Computed values

We ran DFT-LDA on manganese bismuth telluride (R-3m) (remark: in its own antiferromagnetic order) and found that its net magnetic moment μ is 0.00 Bohr magnetons per atom.

When CuCl2 (C2/m) is measured, a = 6.904, b = 3.3, c = 6.824 Å (298 K, powder X-ray diffraction, on the paper's own axes). When tolbachite (cupric chloride) is calculated with r2SCAN+D4, the length of lattice vector a is 6.840 angstrom, the b-axis length is 3.290 angstrom, the c lattice constant is 6.619 angstrom and the β is 119.39 degrees.

When rock-salt calcium selenide is calculated with r2SCAN+D4, the effective isotropic shear modulus μ is 36.9 GPa, the E (polycrystalline average) is 89.9 GPa, the aggregate Poisson's ratio is 0.218, the elastic modulus C11 is 120 GPa, the elastic modulus C12 is 19.5 GPa and the elastic modulus C13 is 19.5 GPa.

In experiments on Eu3Fe5O12 (Ia-3d), the volume is 12.20 Å³/atom (diffraction). We ran PBE+D3 on Eu3Fe5O12 (Ia-3d) and found that its V/N is 12.1 A^3/atom.

Experiment gives Tc (P63/mmc) a cohesive energy of 678 kJ/mol, or 7.03 eV per atom (atomisation enthalpy). We ran r2SCAN meta-GGA on hcp technetium and found that its energy of cohesion is 6.25 eV/atom.

As measured, Cs3Bi2I6Cl3 (P-3m1) has a = 8.244, c = 10.034 Å (trigonal layered <111> halide perovskite, 300 K, synchrotron powder XRD refinement). We ran r2SCAN+D3 on Cs3Bi2I6Cl3 (P-3m1) and found that its length of lattice vector a is 8.267 angstrom and its c lattice constant is 9.988 angstrom.

In the lab, ZnS (F-43m) shows a volume of 19.78 Å³/atom (diffraction). We ran HSE06 hybrid DFT on zinc-blende ZnS (F-43m) and found that its V/N is 20.0 A^3/atom.

In the lab, K3Ta2AsS11 (Cc) shows an optical gap of 2.21 eV (powder, electronic absorption spectroscopy). We ran AM05 on K3Ta2AsS11 (Cc) and found that its calculated E_gap is 1.83 eV.

When BaBr2 (Pnma) is measured, the formation enthalpy is -757.3 kJ/mol, or -2.616 eV/atom (298 K). When orthorhombic barium bromide (Pnma) is calculated with DFT-LDA, the formation enthalpy is -2.28 eV/atom.

As measured, C (Fd-3m) has a smallest direct gap of 7.4 eV (diamond, single crystal, 300 K, type IIa, optical). We ran HSE06 with spin-orbit coupling on C (Fd-3m) (on the r2SCAN structure) and found that its calculated E_g^dir is 6.98 eV.

As measured, Ta4AlC3 (P63/mmc) has a highest zone-centre phonon of 685 cm⁻¹ (α, highest Raman-active mode, E1g, Raman spectroscopy). When Ta4AlC3 (P63/mmc) is calculated with PET-OMat, harmonic, on a structure that the potential relaxed and DFT didn't (remark: without LO-TO splitting), the highest-frequency Γ mode without LO–TO splitting is 693 cm^-1.

When Ba3Dy2P4S16 (Pbcn) is calculated with rVV10, the formation enthalpy is -1.24 eV/atom.

When RbFeMo2O8 (P-3m1) is calculated with revPBE, the maximum Gamma-point phonon wavenumber with the LO-TO correction is 922 cm^-1.

We ran rev-vdW-DF2 on Mn2SiO4 (Pnma) (remark: in its own antiferromagnetic order) and found that its net magnetic moment μ is 0.00 Bohr magnetons per atom.

When CsBi3Se5 (Pnma) is calculated with B3LYP, the formation enthalpy is -0.60 eV/atom.

Experiment gives NaIn(TeO3)2 (Pbca) a volume of 14.96 Å³/atom (298 K, diffraction). When NaIn(TeO3)2 (Pbca) is calculated with r2SCAN meta-GGA, the V/N is 15.1 A^3/atom.

When strontium ferrite (P6_3/mmc) is calculated with r2SCAN+D4, the μ_spin(Fe) is 3.82 μB and the μ_spin(O) is 0.42 μB.

When SrO (Fm-3m) is measured, the highest zone-centre phonon is 227 cm⁻¹ (infrared dielectric response). We ran LAK on B1 strontia (remark: without LO-TO splitting) and found that its highest-frequency Γ mode without LO–TO splitting is 228 cm^-1.

When La4InSbS9 (P4_12_12) is calculated with r2SCAN+D4, the formation enthalpy is -1.90 eV/atom.

Experiment gives GeS (Pnma) a smallest direct gap of 1.6 eV (single crystal, room-temperature absorption). When alpha-germanium monosulfide (geometry optimized at the r²SCAN+rVV10 level) is calculated with mBJ, the calculated E_g^dir is 1.48 eV.

When potassium nonahydridorhenate(VII) (P-62m) (geometry: r2SCAN) is calculated with G0W0 from HSE06, the calculated E_gap is 8.11 eV.

In the lab, Lu (P63/mmc) shows a bulk modulus of 48 GPa (polycrystal, 298 K). We ran AM05 on hexagonal close-packed lutetium and found that its bulk modulus K is 49 GPa.

In experiments on KH3Se2O6 (Pbcn), the formation enthalpy is -1329.1 kJ/mol (polycrystal, 298.15 K, solution calorimetry). We ran BLYP on potassium trihydrogen selenite (Pbcn) and found that its formation enthalpy is -1.01 eV/atom.

Measurements on SnTe (Fm-3m) find a zone-centre TO phonon of 25.8 cm⁻¹ (rock salt, 4 K). We ran SCAN on rock-salt tin monotelluride (Fm-3m) (remark: negative for an imaginary frequency, so the structure is unstable in this method) and found that its ν_TO(Γ) is -55.3 cm^-1.

Measurements on TiRh (phase not stated) find a Debye temperature of 383 K (calorimetric). When TiRh intermetallic (P4/mmm) is calculated with r2SCAN+D3, the longitudinal acoustic velocity (v_L) is 5.77 km/s, the transverse sound velocity is 2.53 km/s and the Debye characteristic temperature is 349 K.

In experiments on Pb3(B3O7)(NO3) (Pnma), a = 10.348, b = 7.891, c = 11.212 Å (293 K, diffraction, on the paper's own axes). We ran r2SCANh on Pb3(B3O7)(NO3) (Pnma) and found that its length of lattice vector a is 10.367 angstrom, its b-axis length is 7.958 angstrom and its c lattice constant is 11.164 angstrom.

We ran PBE+D3 on bismuth manganese oxide (BiMn2O5) (Pbam) (remark: of the electrons alone, at long wavelengths) and found that its refr. index is 3.19 and its birefringence is 0.150.

In experiments on Si (Fd-3m), the bulk modulus is 97.9 GPa (diamond, isothermal). We ran vdW-DF3-opt2 on silicon-I and found that its bulk modulus K is 91 GPa.

We ran BEEF-vdW on Zn2MoO4(SeO3) (P21) and found that its formation enthalpy is -1.50 eV/atom.

Experiment gives LiZnN (F-43m) a formation enthalpy of -137 kJ/mol (powder, high-temperature oxide melt drop solution calorimetry). We ran SCAN on lithium zinc nitride (F-43m) and found that its formation enthalpy is -0.38 eV/atom.

We ran HSEsol on (NH4)6Sb4(SO4)3F12 (P3) and found that its high-frequency dielectric constant ε_∞ is 2.45.

When Rb2Zn3(SeO3)4 (P2_1/c) is calculated with vdW-DF2, the length of lattice vector a is 14.651 angstrom, the b-axis length is 7.075 angstrom, the c lattice constant is 14.963 angstrom and the β is 93.73 degrees.